Calculations on Ca2Sn3O8 in C2/m, monoclinic (+1% uniaxial strain along [010]) with PBEsol (remark: without LO-TO splitting) yield a highest Γ-point phonon frequency of 605 cm-1.
With r²SCAN+D3(BJ)-ATM, we obtain for K5AgO2Po in P4/mmm, tetragonal (remark: without LO-TO splitting) a highest Γ-point phonon frequency of 535 cm-1.
Calculations on Cr3PtN in Pm-3m, cubic with HSE06 (remark: not the ground state; doubtful; without LO-TO splitting) yield a highest Γ-point phonon frequency of 722 cm-1.
With PET-MAD-S 1.6 (machine-learned potential), we obtain for SrMgGaGe2 in I-4m2, tetragonal (remark: without LO-TO splitting) a highest Γ-point phonon frequency of 264 cm-1.
Calculations on AuCd2InS4 in I-42m, tetragonal with rev-vdW-DF2 (remark: without LO-TO splitting) yield a highest Γ-point phonon frequency of 297 cm-1.
Calculations on L12 Ni3Fe with PBEsol (remark: without LO-TO splitting) yield a highest Γ-point phonon frequency of 288 cm-1.
Calculations on Pt9Al2In in P-3m1, trigonal with PBEsol (remark: without LO-TO splitting) yield a highest Γ-point phonon frequency of 240 cm-1.
Calculations on Al4PAsSb2 in R3m, rhombohedral with r2SCAN (remark: without LO-TO splitting) yield a highest Γ-point phonon frequency of 424 cm-1.
Calculations on GaAlP2 in R-3m, rhombohedral (+1% biaxial strain in the (0001) plane) with PET-OMAD-S (machine-learned potential) (remark: without LO-TO splitting) yield a highest Γ-point phonon frequency of 444 cm-1.
With PET-OMat-S+D3(BJ) (machine-learned potential), we obtain for LiTiRuSb in F-43m (remark: without LO-TO splitting) a highest Γ-point phonon frequency of 422 cm-1.
Calculations on BAlPSb in R3m with r2SCAN (remark: without LO-TO splitting) yield a highest Γ-point phonon frequency of 669 cm-1.
With r2SCAN, we obtain for Ag3BiTe4 in C2/m (remark: without LO-TO splitting) a highest Γ-point phonon frequency of 161 cm-1.
With PET-OMat-S (machine-learned potential), we obtain for Mo2SnN in R3m, rhombohedral (remark: without LO-TO splitting) a highest Γ-point phonon frequency of 391 cm-1.
With PET-OMat-S (machine-learned potential), we obtain for Cd5STe4 in I-4, tetragonal (+2.25% shear strain between [001] and [110]) (remark: without LO-TO splitting) a highest Γ-point phonon frequency of 235 cm-1.
Calculations on Sn4MgSe2Te3 in R3m (on the lattice of Pb4MgSe2Te3) with PBEsol (remark: without LO-TO splitting) yield a highest Γ-point phonon frequency of 191 cm-1.
With PBEsol, we obtain for Pb5Se4Te in R-3m, rhombohedral (at 6 GPa) (remark: without LO-TO splitting) a highest Γ-point phonon frequency of 164 cm-1.
With HISS, we obtain for CoNiZn2 in P4/mmm, tetragonal (remark: without LO-TO splitting) a highest Γ-point phonon frequency of 247 cm-1.
With PBEsol, we obtain for kotulskite (PdTe) in P63/mmc, hexagonal (+1.2% uniaxial strain along [1-100]) (remark: without LO-TO splitting) a highest Γ-point phonon frequency of 188 cm-1.
Calculations on PdCu4Sb in F-43m, cubic with r2SCAN (remark: without LO-TO splitting) yield a highest Γ-point phonon frequency of 326 cm-1.
With PBEsol, we obtain for TlAu2Sb in Pm, monoclinic (remark: without LO-TO splitting) a highest Γ-point phonon frequency of 129 cm-1.
With r2SCAN, we obtain for FeGa2Al6 in P-62m, hexagonal (remark: without LO-TO splitting) a highest Γ-point phonon frequency of 332 cm-1.
With rVV10, we obtain for In2BiSbS2 in Cm, monoclinic (-3% uniaxial strain along [010]) (remark: without LO-TO splitting) a highest Γ-point phonon frequency of 254 cm-1.
Calculations on TaCu2In in Fm-3m, cubic with PBEsol (remark: without LO-TO splitting) yield a highest Γ-point phonon frequency of 182 cm-1.
Calculations on Ti2W in I4/mmm, tetragonal (-3% biaxial strain in the (001) plane) with r2SCAN (remark: without LO-TO splitting) yield a highest Γ-point phonon frequency of 275 cm-1.
With PBEsol, we obtain for Ga5As4Sb in I-4m2, tetragonal (on the lattice of In5As4Sb) (remark: without LO-TO splitting) a highest Γ-point phonon frequency of 207 cm-1.
With r2SCAN, we obtain for Ba2SrZnS4 in P2/m, monoclinic (remark: without LO-TO splitting) a highest Γ-point phonon frequency of 276 cm-1.
Calculations on Ba2Ag5LaSe5S in Cm (+0.5% biaxial strain in the (010) plane) with PBEsol (remark: without LO-TO splitting) yield a highest Γ-point phonon frequency of 227 cm-1.
With PBEsol, we obtain for PdNi3Si2 in P4mm (remark: without LO-TO splitting) a highest Γ-point phonon frequency of 471 cm-1.
With HSE06, we obtain for Ba2HfOS3 in Immm (remark: without LO-TO splitting) a highest Γ-point phonon frequency of 361 cm-1.
With PBEsol, we obtain for YZrF6 in Fm-3m, cubic (+0.5% uniaxial strain along [110]) (remark: without LO-TO splitting) a highest Γ-point phonon frequency of 533 cm-1.
Calculations on YInO3 in Pnma, orthorhombic with r2SCAN (remark: without LO-TO splitting) yield a highest Γ-point phonon frequency of 630 cm-1. In the lab, YInO3 (P63cm) shows a highest zone-centre phonon of 611 cm⁻¹ (powder, 295 K, Raman).
Calculations on Ti2N in Pnnm (on the lattice of Hf2N) with r2SCAN (remark: without LO-TO splitting) yield a highest Γ-point phonon frequency of 418 cm-1.